First-principles data

Al4Rh3 [C2/m] by DFT (PBEsol) -> volume 14.6 Å³/atom
Al2In3N2P3 [Imm2] by DFT (PBEsol) -> volume 18.8 Å³/atom
Rb2HOCl [P21/m] by r2SCAN meta-GGA -> volume 24.1 Å³/atom
Co5Ni [Pm] by DFT (PBEsol) (remark: doubtful: it relaxed to a cell whose proportions differ from the given one's by over 8%) -> volume 10.3 Å³/atom
Ba4Al [I4/m] by r2SCAN meta-GGA -> volume 52.6 Å³/atom
GaSc3O [Pmmm] by HSE03 -> volume 16.9 Å³/atom
ZnTiMg [P4/nmm] by DFT (PBEsol) -> volume 17.2 Å³/atom
Y4LuP5 [I4/m] by DFT (PBEsol) -> volume 21.6 Å³/atom
Zn2PdBa [Cmcm] by MACE-MPA-0 (machine-learned potential) -> volume 24.3 Å³/atom
AlCuRh2 [Fm-3m] by r2SCAN+D3(BJ) -> volume 12.8 Å³/atom
Ca2Sc3Se6 [C2/m] by r2SCAN+D3(BJ)-ATM -> volume 24.0 Å³/atom
Pd6Ca2Sb [C2/m] by PET-MAD-S 1.6 (machine-learned potential) -> volume 19.1 Å³/atom
Zr4ZnGa [P4/mcc] by PET-MAD-S 1.6 (machine-learned potential) -> volume 20.3 Å³/atom
Ni3CoFe [Cmcm] by r2SCAN meta-GGA -> volume 10.8 Å³/atom
BeMn5Te6 [Cm] by HSE06 hybrid DFT (remark: not the ground state) -> volume 31.0 Å³/atom
Bi2Sb2STe5 [Cm] by r2SCAN+D3(BJ) -> volume 32.6 Å³/atom
BaMg2S3 [Immm] by HSE06 hybrid DFT -> volume 23.0 Å³/atom
ZnAl2Ga2RuSc3 [Amm2] by HISS -> volume 17.5 Å³/atom
CdRb4P2 [R-3m] by SCAN+rVV10 -> volume 39.5 Å³/atom
AgLi5Y4La2 [I4/mmm] by PET-OMat-S (machine-learned potential) -> volume 26.5 Å³/atom
Co2MoTi3 [P4/mmm] by N12 -> volume 13.6 Å³/atom
cerium nitride (CeN) [Fm-3m] by r2SCAN meta-GGA -> volume 16.0 Å³/atom; vs expt.: volume 15.73 Å³/atom (diffraction)
WCo2Ni [I4/mmm] by DFT (PBEsol) -> volume 11.3 Å³/atom
Zn5MgNi4Sr2 [Cmmm] by PET-OMat-S (machine-learned potential) -> volume 17.4 Å³/atom
La3GeS2 [Immm] by DFT (PBEsol) -> volume 26.2 Å³/atom
Ru2SrO6 [P-31m] by MACE-MPA-0 (machine-learned potential) -> volume 14.5 Å³/atom
Ta3RhPt2 [P4/mmm] by r2SCAN meta-GGA -> volume 15.9 Å³/atom
SnCu2Sr [P6_3/mmc] by PET-OMAD-S (machine-learned potential) -> volume 22.3 Å³/atom
Cu3YMg3 [P6_3/m] by PET-MAD-S 1.6 (machine-learned potential) -> volume 18.6 Å³/atom
B20 iron monosilicide by MACE-MPA-0 (machine-learned potential) -> volume 10.7 Å³/atom
AlNi2 [Pnma] by DFT (PBEsol) -> volume 11.2 Å³/atom
Ru6Sc2B [Fm-3m] by SOGGA -> volume 13.8 Å³/atom